- Cs3PaNp2Se6 (C2/m): r2SCAN+rVV10 formation energy -1.72 eV atom⁻¹
- Ho4Si2O7S3 (I41/amd, no. 141): r2SCAN formation energy -3.19 eV atom⁻¹
- Y6Ir2Ga (Immm, no. 71): r2SCAN formation energy -0.66 eV atom⁻¹
- RbAgMoCl6 (P312): r2SCAN+U+rVV10 formation energy -1.23 eV atom⁻¹
- LaBi3Mn8O20 (Pm, no. 6): r2SCAN+U formation energy -2.02 eV atom⁻¹
- C12H24N2O6S2V (P1): r2SCAN+rVV10 formation energy -0.47 eV atom⁻¹
- Pd8SbP2 (C2/m, no. 12): r2SCAN formation energy -0.47 eV atom⁻¹
- Hf4AgAuN2 (Amm2, no. 38): r2SCAN formation energy -1.14 eV atom⁻¹
- CuTi2(PO4)3 (R-3c, no. 167): r2SCAN formation energy -2.56 eV atom⁻¹
- MgAg9Zn2 (P4/mmm, no. 123): r2SCAN formation energy -0.05 eV atom⁻¹
- Na3FeH7 (P42/mnm): r2SCAN formation energy -0.22 eV atom⁻¹
- C12H11Br2HgN3O2 (P-1, no. 2): r2SCAN+rVV10 formation energy -0.17 eV atom⁻¹
- AuCr2Te4 (Fd-3m, no. 227): r2SCAN+rVV10 formation energy -0.35 eV atom⁻¹
- Sm2NiGa9Ge2 (P4/nmm, no. 129): r2SCAN formation energy -0.41 eV atom⁻¹
- ScCoNiIn (F-43m, no. 216): r2SCAN formation energy -0.37 eV atom⁻¹
- VNi14Zn (P4/mmm, no. 123): r2SCAN formation energy -0.07 eV atom⁻¹
- Ca6MnP5 (P63/mcm, no. 193): r2SCAN+rVV10 formation energy -1.16 eV atom⁻¹
- Sc4Pd2AgGa (R-3m): r2SCAN formation energy -0.68 eV atom⁻¹
- Ce2CmN3 (Immm, no. 71): r2SCAN formation energy -1.65 eV atom⁻¹
- B2 AuCd: r2SCAN formation energy -0.21 eV atom⁻¹ [observed: formation enthalpy = -37.8 kJ/mol]
- Sc3ZrP4 (Cmmm): r2SCAN formation energy -1.68 eV atom⁻¹
- sodium beryllium phosphate (I-4, no. 82): r2SCAN formation energy -2.63 eV atom⁻¹
- LiCuPuSe3 (Cmcm, no. 63): r2SCAN formation energy -1.22 eV atom⁻¹
- PrRu2B2 (Fddd): r2SCAN formation energy -0.57 eV atom⁻¹
- Ta3FeB7 (Cmcm, no. 63): r2SCAN formation energy -0.61 eV atom⁻¹
- Y8GaAl2 (C2/m, no. 12): r2SCAN formation energy -0.27 eV atom⁻¹
- RbBaTaS4 (P21/m, no. 11): r2SCAN+rVV10 formation energy -1.71 eV atom⁻¹
- Ca5CuGa4 (P4/mmm): r2SCAN formation energy -0.38 eV atom⁻¹
- Ra2YPuO6 (Fm-3m, no. 225): r2SCAN+U formation energy -3.35 eV atom⁻¹
- Ba2RhPtIn6 (Immm): r2SCAN formation energy -0.53 eV atom⁻¹
- HfMn3 (P3m1, no. 156): r2SCAN formation energy -0.11 eV atom⁻¹
- Tl3La2NpTe6 (C2/m, no. 12): r2SCAN+rVV10 formation energy -1.22 eV atom⁻¹